Li2US3 (C2/m), neutral S interstitial, 36-atom cell by r²SCAN -> total spin moment per cell 10 μ_B, largest single-site spin moment (m_max) 1.895 μ_B
Ni2TmP2 (I4/mmm) by HSE03 -> net magnetization 0.27 μB/atom
fluorite PuO2, point defect Cl_O, substituted fraction x = 1/16 by TM (remark: doubtful) -> average DOS within approximately ±0.4 eV of the Fermi level 0.879 states/eV per atom, spin polarization near the Fermi level 100 %
Cu2Ag7 (R-3), neutral point defect V_Ag (next to 6 Ag and 6 Cu), calculated in a cell of 36 atoms by r²SCAN (remark: doubtful) -> average DOS within approximately ±0.4 eV of the Fermi level 0.247 states/eV per atom
TaSi2 (P3112), point defect As_Si, substituted fraction x = 1/18 by GGA-PBEsol -> average DOS within approximately ±0.4 eV of the Fermi level 0.309 states/eV per atom
GeBi2S4 (R-3m), freestanding sheet, N = 2 layers by HSE -> computed lowest direct band-gap energy E_dir 1.319 eV
chalcopyrite In0.5Ga0.5Sb, (110) slab, thickness t = 8.9 Å by HSE03 -> computed lowest direct band-gap energy E_dir 1.303 eV; vs measured: bulk In0.5Ga0.5Sb (alloy, F-43m): band gap = 0.34 eV
Pb3MgTeS2Se (P1) by r²SCAN (remark: doubtful: it includes the strain energy of another functional's geometry) -> formation energy per atom -0.76 eV/atom
CuSiO3 (Pmma), Li substituting for Cu, 1 in 8 by HSE (remark: not the ground state; doubtful) -> computed max. energy gap near EF 2.647 eV; vs measured: undoped CuSiO3 (dehydrated dioptase, R-3): band gap = 3.52 eV (powder, 300 K, UV-VIS reflectance)
Au5ScY4 (P4/mmm), (110) slab, thickness t = 7.4 Å by r²SCAN -> specific surface energy 1.11 J m⁻²
Ga7Te10 (R32), point defect Ge_Te (site 1 of 5), substituted fraction x = 1/20 by HSE (remark: doubtful: it includes the strain energy of another functional's geometry) -> substitution energy E_sub 2.24 eV
SnInZn (F-43m) by r²SCAN -> a 6.614 Å
AlGaCu2S4 (Fmm2) by HSE -> cell length c 10.85 Å, density 3.907 g cm⁻³, average distance from each atom to its closest neighbor 2.285 Å, average distance from Ga to its 4 nearest neighbors 2.300 Å
In2Ir3V (P4/mmm) by r²SCAN -> cell volume per atom 15.8 Å^3/atom
LiGeBiTe3 (P3m1), point defect Sb_Bi, substituted fraction x = 1/4 by HSE (remark: doubtful: it includes the strain energy of another functional's geometry) -> substitution energy E_sub 0.35 eV
AuY2 (Pnma), point defect Pd_Au, substituted fraction x = 1/8 by HSE -> average DOS within approximately ±0.4 eV of the Fermi level 0.683 states/eV per atom